{"compound": "TeMoO6", "space_group": "P4mm", "method": "DFT (PBE)", "avg. NN distance rNN [angstrom]": 1.861}
{"compound": "O3-ScNaO₂", "method": "PET-MAD-S 1.6+D3(BJ) (machine-learned potential)", "remark": "without LO-TO splitting", "ω_max(Γ) [cm^-1]": 540}
{"compound": "Cs2S", "space_group": "P63/mmc", "method": "DFT (PBEsol)", "density [g cm⁻³]": 4.580, "avg. NN distance rNN [angstrom]": 3.471, "lattice parameter a [angstrom]": 5.717, "cell length c [angstrom]": 7.632, "mean first-shell distance at the Cs site [angstrom]": 3.723, "lab value": "Cs2S (Pnma): density = 4.19 g/cm³ (direct density measurement)"}
{"compound": "TiSi₃O₈", "space_group": "#156", "method": "r²SCAN+rVV10", "E_form [eV atom⁻¹]": -3.02}
{"compound": "AlScBi₂O₆", "space_group": "#123", "system": "at a pressure of 16 GPa", "method": "r2SCAN meta-GGA", "lattice parameter a [angstrom]": 3.836, "cell length c [angstrom]": 7.540, "density [g cm⁻³]": 8.771, "avg. NN distance rNN [angstrom]": 2.017, "min. Bi–1NN distance [angstrom]": 2.647, "maximum first-shell bond length around bismuth [angstrom]": 2.732}
{"compound": "NbTaO₄", "space_group": "#65", "method": "DFT-LDA", "remark": "doubtful: it includes the strain energy of another functional's geometry", "E_form [eV atom⁻¹]": -2.94}
{"compound": "Zn₄HgS₅", "space_group": "#160", "system": "uniaxial strain ε = -1% along [1-100]", "method": "DFT (PBEsol)", "energy relative to the unstrained structure [meV atom⁻¹]": 0.553, "uniaxial stress (tension positive) [GPa]": -0.777}
{"compound": "Ni₄Pd₂PtCo", "space_group": "#99", "method": "PET-OMat-S (machine-learned potential)", "E_form [eV atom⁻¹]": 0.00}
{"compound": "NiCo₃Fe", "space_group": "#160", "method": "PET-OMat-S (machine-learned potential)", "lowest optical phonon frequency at Γ (imaginary shown as negative) [cm^-1]": 75.47}
{"compound": "baddeleyite-type TiO2", "space_group": "P21/c", "method": "HSE06 hybrid DFT", "calculated band gap Eg [eV]": 3.76, "lab value": "TiO2 (phase not stated): band gap = 3.0 eV (bulk)"}
{"compound": "AgAlTe₂ (silver aluminum ditelluride)", "space_group": "#164", "system": "under biaxial strain of +1.5% in the (0001) plane", "method": "DFT (PBE)", "remark": "without LO-TO splitting", "ω_max(Γ) [cm^-1]": 257}
{"compound": "SbVS₄", "system": "isolated sheet", "method": "DFT (PBE)", "E_vac − EF [eV]": 5.72}
{"compound": "4H-zinc(II) sulfide", "system": "+1.6% biaxial (10-10) strain at constant perpendicular cell length", "method": "DFT-LDA", "hole effective mass (harmonic mean over directions) [m_e]": 0.413, "energy relative to the unstrained structure [meV atom⁻¹]": 5.695, "average in-plane stress (σxx + σyy)/2 (tensile > 0) [GPa]": 2.923, "lab value": "unstrained ZnS (phase not stated): hole mass = 0.58 m_e"}
{"compound": "NiCo2S4", "space_group": "Fd-3m", "system": "-1.5% uniaxial strain along [001]", "method": "DFT (PBEsol)", "density of states within about 0.4 eV of the Fermi energy [states/eV per atom]": 0.516, "energy relative to the unstrained structure [meV atom⁻¹]": 1.780, "uniaxial stress (tension positive) [GPa]": -2.566}
{"compound": "Zn₂HgPSb", "space_group": "#99", "method": "r²SCAN+rVV10", "remark": "doubtful", "density of states within about 0.2 eV of the Fermi energy [states/eV per atom]": 0.326}
{"compound": "A15 PtTi₃", "system": "uniaxial strain ε = -1.5% along [111]", "method": "PET-OMat-S (machine-learned potential)", "volume [A^3/atom]": 15.9, "lab value": "unstrained PtTi3 (Pm-3n): volume = 15.91 Å³/atom (diffraction)"}
{"compound": "AlYN₂", "space_group": "#123", "method": "DFT (PBEsol)", "electron band mass [m_e]": 0.07}
{"compound": "Mg4GeSiO8", "space_group": "P3m1", "system": "-1.5% biaxial strain in the (0001) plane", "method": "DFT (PBE)", "energy relative to the unstrained structure [meV atom⁻¹]": 3.843, "average in-plane stress (σxx + σyy)/2 (tensile > 0) [GPa]": -3.460}
{"compound": "GeSiCSn", "space_group": "#25", "system": "at a pressure of 12 GPa", "method": "SCAN", "density of states within about 0.2 eV of the Fermi energy [states/eV per atom]": 0.224, "mean Fermi velocity ⟨vF⟩ [10⁵ m/s]": 9.326}
{"compound": "Pb₂ScNbO₆ (PSN)", "space_group": "#123", "method": "r²SCAN+rVV10", "remark": "doubtful: it includes the strain energy of another functional's geometry", "E_form [eV atom⁻¹]": -2.53}
{"compound": "NbTaLi₂O₆", "space_group": "#83", "method": "DFT (PBEsol)", "calculated band gap Eg [eV]": 1.99}
{"compound": "AlB₃N₄", "space_group": "#25", "system": "at a pressure of 4.5 GPa", "method": "PBE+D3(BJ)", "lattice parameter a [angstrom]": 2.628, "b [angstrom]": 5.855, "cell length c [angstrom]": 4.690, "density [g cm⁻³]": 2.656, "avg. NN distance rNN [angstrom]": 1.494, "min. N–1NN distance [angstrom]": 1.362}
{"compound": "Li₆PAs", "space_group": "#187", "system": "+4.5% biaxial (10-10) strain at constant perpendicular cell length", "method": "optB86b-vdW", "electron band mass [m_e]": 0.31}
{"compound": "YScO3", "space_group": "P2/m", "system": "-0.5% biaxial strain in the (001) plane", "method": "DFT (PBE)", "calculated minimum direct band gap [eV]": 3.984}
{"compound": "SnGeSSe", "space_group": "#6", "method": "DFT-LDA", "remark": "doubtful: it includes the strain energy of another functional's geometry", "E_form [eV atom⁻¹]": -0.37}
{"compound": "GaAlAs2", "space_group": "P-4m2", "system": "-4.5% biaxial strain in the (001) plane", "method": "DFT (PBEsol)", "lattice parameter a [angstrom]": 3.835, "cell length c [angstrom]": 11.79, "density [g cm⁻³]": 4.724, "avg. NN distance rNN [angstrom]": 2.417, "min. Al–1NN distance [angstrom]": 2.421, "maximum first-shell bond length around aluminum [angstrom]": 2.423}
{"compound": "orthorhombic tridymite (silicon(IV) oxide)", "space_group": "#20", "system": "uniaxial strain ε = +2.4% along [100]", "method": "MACE-MPA-0 (machine-learned potential)", "volume [A^3/atom]": 16.3, "lab value": "unstrained SiO2 (C2221): volume = 15.08 Å³/atom (diffraction)"}
{"compound": "Sn₂S₃Se", "space_group": "#8", "system": "under biaxial strain of -1.5% in the (100) plane", "method": "PBE+D3(BJ)", "remark": "doubtful", "⟨ε∞⟩": 8.858, "long-wavelength index of refraction (isotropic average)": 2.976}
{"compound": "K2TaVO6", "space_group": "Fm-3m", "method": "PET-OMAD-S (machine-learned potential)", "remark": "without LO-TO splitting", "ω_max(Γ) [cm^-1]": 865}
{"compound": "MoWTe₄", "space_group": "#187", "system": "under biaxial strain of +4.5% in the (0001) plane", "method": "GW (G₀W₀@LDA)", "calculated band gap Eg [eV]": 0.57}
{"compound": "CsPbIBr2", "space_group": "P4/mmm", "method": "PET-OMAD-S (machine-learned potential)", "E_form [eV atom⁻¹]": -1.30}
{"compound": "Zr₂Hf₃CN₄", "space_group": "#71", "system": "under biaxial strain of +1.2% in the (001) plane", "method": "DFT (PBEsol)", "lattice parameter a [angstrom]": 3.247, "b [angstrom]": 4.591, "cell length c [angstrom]": 15.95, "density [g cm⁻³]": 10.98, "avg. NN distance rNN [angstrom]": 2.269, "min. Zr–1NN distance [angstrom]": 2.290}